Calculated properties

At the r2SCAN+U level, a (110) slab of MgNiMnF6 (P-421m) shows an E_vac − E_VBM of 6.77 eV.

According to r2SCAN, a (010) slab of tin selenide (Cmc21) has an E_vac − E_VBM of 4.73 eV. In experiments on SnSe (orthorhombic (GeS-type, Pnma)), the ionisation energy is 4.92 eV ((100) face, XPS secondary cut-off).

At the r2SCAN level, a (100) slab of beryllium aluminate (Fd-3m) shows an E_vac − E_VBM of 6.48 eV.

At the r2SCAN level, the (100) surface of pyrite-type RuS2 (Pa-3) shows an E_vac − E_VBM of 5.18 eV.

According to r2SCAN, a (11-20) slab of CdZn4S5 (R3m) has an E_vac − E_VBM of 6.28 eV.

At the r2SCAN level, a (11-26) slab of cesium zinc trifluoride (P63/mmc) shows an E_vac − E_VBM of 6.47 eV.

At the r2SCAN+rVV10 level, the (100) surface of CsAu (Fm-3m) shows an E_vac − E_VBM of 4.63 eV. Measurements on CsAu (Pm-3m) find an ionisation energy of 4 eV (photoemission threshold).

According to r2SCAN, a (0001) slab of RbBaSb (P63/mmc) has an E_vac − E_VBM of 2.60 eV.